First-principles data

Cu3Au-type InPt₃ | PBE | density 17.53 g cm⁻³ | average nearest-neighbour interatomic distance 2.862 angstrom | length of lattice vector a 4.048 angstrom | average distance from the In site to its 12 nearest neighbors 2.862 angstrom; vs experiment: density = 18.33 g/cm³ (yixunite), a = 3.992 Å (L1_2)
yttrium oxide Y₂O₃ (P4₂/nnm) | r2SCAN | density 4.983 g cm⁻³ | average nearest-neighbour interatomic distance 2.303 angstrom | length of lattice vector a 5.320 angstrom | cell length c 5.317 angstrom | shortest Y–X distance (X any atom) 2.303 angstrom; vs experiment: Y2O3 (Ia-3): density = 5.01 g/cm³ (298 K)
YVAl₆ intermetallic (Cmcm), Amm2 order with 100% unlike pairs | PBEsol | density 3.763 g cm⁻³ | average nearest-neighbour interatomic distance 2.769 angstrom | length of lattice vector a 5.641 angstrom | b 16.86 angstrom | cell length c 5.599 angstrom
hafnium titanium molybdenum silicide HfTi₂MoSi₈ (Pm) | r2SCAN | density 5.620 g cm⁻³ | average nearest-neighbour interatomic distance 2.503 angstrom | length of lattice vector a 7.069 angstrom | b 3.574 angstrom | cell length c 7.180 angstrom | lattice angle β of the conventional cell 104.3 degrees
PdCuAl4 (P4/mmm) | PBE | density 4.500 g cm⁻³ | average nearest-neighbour interatomic distance 2.541 angstrom | length of lattice vector a 4.221 angstrom | cell length c 5.756 angstrom | average distance from the Pd site to its 8 nearest neighbors 2.575 angstrom
Hf₃Bi intermetallic (P6₃/mmc) | r2SCAN | density 13.87 g cm⁻³ | average nearest-neighbour interatomic distance 3.086 angstrom | length of lattice vector a 6.283 angstrom | cell length c 5.216 angstrom | average distance from the Hf site to its 12 nearest neighbors 3.155 angstrom
CaF2-type PtAl₂, -1% biaxial strain in the (001) plane | PBE | density 7.932 g cm⁻³ | average nearest-neighbour interatomic distance 2.568 angstrom | min. Al–1NN distance 2.568 angstrom | longest Al bond length in the first coordination shell 2.568 angstrom | lattice strain Δd/d_0 of the (001) planes 1.280 %; vs experiment: unstrained PtAl2 (Fm-3m): density = 7.963 g/cm³ (X-ray)
TaMnFe₄ intermetallic (P-6m2) | PBE | density 10.04 g cm⁻³ | average nearest-neighbour interatomic distance 2.488 angstrom | length of lattice vector a 4.749 angstrom | cell length c 7.778 angstrom | average distance from the Ta site to its 16 nearest neighbors 2.820 angstrom
zinc sulfide ZnS (P6₃/mmc), started as NiAs type | PBE+D3(BJ) | density 5.009 g cm⁻³ | average nearest-neighbour interatomic distance 2.528 angstrom | length of lattice vector a 3.574 angstrom | cell length c 5.842 angstrom | shortest Zn–X distance (X any atom) 2.528 angstrom; vs experiment: ZnS (wurtzite, P63mc): density = 4.1 g/cm³ (synthetic)
Pd2Pt2GeSi3 (Pm) | PBE | density 10.10 g cm⁻³ | average nearest-neighbour interatomic distance 2.455 angstrom | length of lattice vector a 5.689 angstrom | b 3.589 angstrom | cell length c 6.118 angstrom | lattice angle β of the conventional cell 90.14 degrees
Ca2Cl3Br (P3m1) | PBE+D3(BJ) | density 2.586 g cm⁻³ | average nearest-neighbour interatomic distance 2.770 angstrom | length of lattice vector a 4.113 angstrom | cell length c 11.68 angstrom | average distance from the Ca site to its 6 nearest neighbors 2.782 angstrom
hafnium zirconium sulfide HfZr₃S₈ (Cmmm) | r2SCAN | density 4.848 g cm⁻³ | average nearest-neighbour interatomic distance 2.667 angstrom | length of lattice vector a 8.540 angstrom | b 12.50 angstrom | cell length c 4.547 angstrom | average distance from the S site to its 4 nearest neighbors 2.703 angstrom
sodium telluride Na₂Te (P6₃/mmc) | LDA | density 3.756 g cm⁻³ | average nearest-neighbour interatomic distance 3.095 angstrom | length of lattice vector a 5.096 angstrom | cell length c 6.823 angstrom | mean first-shell distance ⟨R⟩ for the Na site 3.348 angstrom; vs experiment: Na2Te (Fm-3m): density = 2.9 g/cm³
hafnium tantalum niobium silicide HfTa₂Nb₂Si₅ (R3m) | r2SCAN | density 8.295 g cm⁻³ | average nearest-neighbour interatomic distance 2.568 angstrom | length of lattice vector a 3.658 angstrom | cell length c 44.91 angstrom | average distance from the Si site to its 6 nearest neighbors 2.590 angstrom
indium aluminum nitride InAlN₂ (Pmmn) | PBEsol | density 6.716 g cm⁻³ | average nearest-neighbour interatomic distance 2.086 angstrom | length of lattice vector a 3.047 angstrom | b 4.420 angstrom | cell length c 6.235 angstrom | average distance from the In site to its 6 nearest neighbors 2.278 angstrom
zirconium tantalum silicide ZrTaSi₂ (Pmmm) | r2SCAN | density 8.109 g cm⁻³ | average nearest-neighbour interatomic distance 2.659 angstrom | length of lattice vector a 3.734 angstrom | b 3.785 angstrom | cell length c 4.757 angstrom | average distance from the Ta site to its 12 nearest neighbors 2.907 angstrom
NbSiO₄ (P2) | r2SCAN | density 2.959 g cm⁻³ | average nearest-neighbour interatomic distance 1.688 angstrom | length of lattice vector a 5.600 angstrom | b 6.413 angstrom | cell length c 8.671 angstrom | lattice angle β of the conventional cell 90.88 degrees
HfOHCl (Pmm2) | PBE | density 6.607 g cm⁻³ | average nearest-neighbour interatomic distance 1.724 angstrom | length of lattice vector a 3.022 angstrom | b 3.405 angstrom | cell length c 5.640 angstrom | average distance from the Hf site to its 6 nearest neighbors 2.444 angstrom
PtSTe (Cm) | PBE+D3(BJ) | density 9.242 g cm⁻³ | average nearest-neighbour interatomic distance 2.502 angstrom | length of lattice vector a 10.16 angstrom | b 7.617 angstrom | cell length c 8.289 angstrom | lattice angle β of the conventional cell 127.3 degrees
cubic WO₃ | PBE | density 6.829 g cm⁻³ | average nearest-neighbour interatomic distance 1.917 angstrom | length of lattice vector a 3.834 angstrom | average distance from the W site to its 6 nearest neighbors 1.917 angstrom; vs experiment: a = 3.772 Å (powder); WO3 (P21/c): density = 7.16 g/cm³
GeSnSe3Te (P3m1) | PBE+D3(BJ) | density 6.101 g cm⁻³ | average nearest-neighbour interatomic distance 2.701 angstrom | length of lattice vector a 3.751 angstrom | cell length c 12.42 angstrom | average distance from the Ge site to its 6 nearest neighbors 2.729 angstrom
Zr3TiN2 (Imma), Ima2 order | PBE | density 6.364 g cm⁻³ | average nearest-neighbour interatomic distance 2.190 angstrom | length of lattice vector a 6.476 angstrom | b 7.652 angstrom | cell length c 7.362 angstrom
FeSi-type CoSi, +1.5% biaxial strain in the (001) plane | PBE | density 6.529 g cm⁻³ | average nearest-neighbour interatomic distance 2.319 angstrom | min. Co–1NN distance 2.319 angstrom | longest Co bond length in the first coordination shell 2.753 angstrom | lattice strain Δd/d_0 of the (001) planes -1.113 %; vs experiment: unstrained CoSi (B20, P213): density = 6.5 g/cm³
Hg₂Zn₃S₃Se₂ (R3m) | PBE | density 5.858 g cm⁻³ | average nearest-neighbour interatomic distance 2.439 angstrom | length of lattice vector a 4.063 angstrom | cell length c 50.65 angstrom | average distance from the Hg site to its 4 nearest neighbors 2.608 angstrom